Computed values

VCoSi in F-43m (+3% biaxial strain in the (001) plane) was studied in r²SCAN, where its calculated band gap equals 0.6 eV.

Within WC, scandium orthotantalate (ScTaO$_{4}$) in I-4m2 is found to have a calculated band gap of 2.7 eV.

SnHg$_{4}$SeTe$_{4}$ in R3m was studied in rev-vdW-DF2, where its density of states within about 0.2 eV of the Fermi level equals 0.389 states/eV per atom.

ordered SnS$_{1.5}$Se$_{0.5}$ in Cm was studied in LDA, where its calculated band gap equals 0.8 eV.

Within optB88-vdW, WN in P63/mmc (+0.75% uniaxial strain along [1-100]) is found to have a density of states within about 0.2 eV of the Fermi level of 0.331 states/eV per atom.

Na2FeO4 in Cmcm was studied in r²SCAN, where its largest spin moment on one atom equals 1.300 μB.

Within PET-OMAD-S (machine-learned potential), TaTi$_{3}$Si$_{3}$Ge in Pm is found to have a formation energy of -0.5 eV/atom.

Hf$_{2}$ZrNbSi$_{4}$ in Pmm2 was studied in LAK, where its density of states within about 0.2 eV of the Fermi level equals 0.397 states/eV per atom.

B$_{3}$PAsSb in Imm2 was studied in LDA, where its hole mass (harmonic mean over directions) equals 0.243 m_e, its shear modulus (Hill average) equals 119.7 GPa, its Young's modulus (Hill average) equals 279.5 GPa, its Poisson's ratio (Hill average) equals 0.168 and its Vickers hardness (empirical estimate) equals 18.07 GPa.

In$_{2}$B$_{3}$P$_{5}$ in Fmm2 (at 0.5 GPa) was studied in rev-vdW-DF2, where its volume equals 19 Å³/atom.

CoCu$_{3}$ in Cmmm was studied in GGA-PBEsol, where its magnetic moment equals 0.4 μB/atom.

Within PBE+D3(BJ), 1T-hafnium(IV) sulfide in P-3m1 (-0.5% biaxial strain in the (0001) plane) (remark: without LO-TO splitting) is found to have a highest zone-center phonon of 336 cm-1. As measured, unstrained HfS2 (1T, P-3m1) has a highest zone-centre phonon of 337.4 cm⁻¹ (single crystal, 300 K, Raman scattering).

VFePt3Ni3 in P-4m2 was studied in PET-OMat-S (machine-learned potential), where its volume equals 13 Å³/atom.

Within PBE+D3(BJ), ZrPtS$_{4}$ in P2/m (+1.6% biaxial strain in the (100) plane) is found to have a lattice constant a of 5.549 Å, a lattice constant b of 3.666 Å, a lattice constant c of 5.918 Å, a density of 5.725 g/cm³, a mean distance to the nearest neighbour of 2.455 Å and a shortest distance from Zr to its first shell of neighbours of 2.555 Å.

Within r²SCAN, In$_{3}$Ga$_{3}$PAs$_{5}$ in Pmm2 (+1.5% uniaxial strain along [001], other dimensions held) is found to have a calculated smallest direct gap of 0.326 eV.

Sb$_{2}$SSeI$_{2}$ in Pmn2$_{1}$ was studied in SevenNet-0+D3(BJ) (machine-learned potential), where its formation energy equals -0.5 eV/atom.

Within GGA-PBE, In$_{5}$AlN$_{6}$ in R3 is found to have a volume of 15 Å³/atom.

PbFe$_{2}$SnO$_{6}$ in R3 (+4.5% shear strain between [1-100] and [11-20]) was studied in GGA-PBEsol, where its largest spin moment on one atom equals 3.736 μB.

Within GGA-PBEsol, AuBiTe$_{2}$O$_{8}$ in P2 is found to have a density of 7.205 g/cm³, a mean distance to the nearest neighbour of 1.964 Å, a lattice constant a of 5.205 Å, a lattice constant b of 6.629 Å, a lattice constant c of 5.387 Å and a β of the conventional cell of 101.9 °.

Within GGA-PBE, chromium monocarbide (CrC) in I4/mmm (on the lattice of CrN) is found to have a density of states within about 0.4 eV of the Fermi level of 1.100 states/eV per atom and a largest spin moment on one atom of 0.000 μB.

Within GGA-PBE, HfNb in R-3m (on the lattice of TiNb) is found to have a mean distance to the nearest neighbour of 2.937 Å and a mean distance from the Hf site to its 12 nearest neighbours of 2.941 Å.

La2Zr2O7 in Fd-3m (-3% uniaxial strain along [110], other dimensions held) was studied in GGA-PBEsol, where its calculated smallest direct gap equals 3.744 eV.

Mo$_{2}$Ga$_{5}$ in P4/mbm (+3.6% shear strain between [100] and [001]) was studied in GGA-PBE, where its calculated band gap equals 0.0 eV.

tantalum(V) oxide (Ta$_{2}$O$_{5}$) in Cm (+2.25% shear strain between [001] and [010]) was studied in LDA, where its mean distance to the nearest neighbour equals 1.931 Å, its shortest distance from Ta to its first shell of neighbours equals 1.856 Å and its longest distance from Ta to its first shell of neighbours equals 2.277 Å.

Y$_{3}$GaO$_{6}$ in Cmc2$_{1}$ (+0.5% uniaxial strain along [001]) was studied in PBE0@PBE, where its calculated band gap equals 6.3 eV. Experimentally, unstrained Y3GaO6 (Cmc21) has a band gap of 5.49 eV (powder, UV-visible absorption).

Within GGA-PBE, rutile-type tungsten(IV) oxide is found to have a volume of 11 Å³/atom. Measurements on WO2 (P21/c) find a volume of 11.09 Å³/atom (diffraction).

ZrGeSi$_{2}$O$_{8}$ in P2/m was studied in WC, where its electron effective mass equals 0.66 m_e.

ordered MoS$_{1.5}$Te$_{0.5}$ in P3m1 was studied in GW (G₀W₀@PBE), where its calculated smallest direct gap equals 1.387 eV.

Within SevenNet-l3i5 (machine-learned potential), In$_{2}$NSb in P3m1 is found to have a volume of 25 Å³/atom.

CuPt-ordered GaP$_{0.5}$As$_{0.5}$ was studied in PBE+SOC, where its hole mass (harmonic mean over directions) equals 0.144 m_e.

barium titanium oxide (BaTiO$_{3}$) in Amm2 (+3% uniaxial strain along [010]) was studied in GW (G₀W₀@PBE), where its calculated smallest direct gap equals 4.955 eV. In experiments on unstrained BaTiO3 (tetragonal, P4mm), the smallest direct gap is 3.05 eV (single crystal, 298 K, from k^2 extrapolation, optical absorption edge).

ordered WS$_{1.5}$Se$_{0.5}$ in P-6m2 (P-6m2 order with 20% unlike pairs) was studied in r2SCAN+D3(BJ), where its volume equals 19 Å³/atom.